cadmium metaarsenate (CdAs<sub>2</sub>O<sub>6</sub>) in No. 162, at 6 GPa by PBEsol (remark: without LO-TO splitting) -> ω<sub>max</sub>(Γ) 747 cm-1
niobium metal (Nb), at 6 GPa by GFN1-xTB (tight binding) -> cell volume per atom 18.1 A^3/atom; vs observed: Nb (Im-3m) at ambient pressure: volume = 18.56 Å³/atom (diffraction)
ordered Zn<sub>0.75</sub>Cd<sub>0.25</sub>O in No. 221 by LDA -> cell volume per atom 10.3 A^3/atom
AlGaNP in No. 25 by PBEsol (remark: without LO-TO splitting) -> ω<sub>max</sub>(Γ) 573 cm-1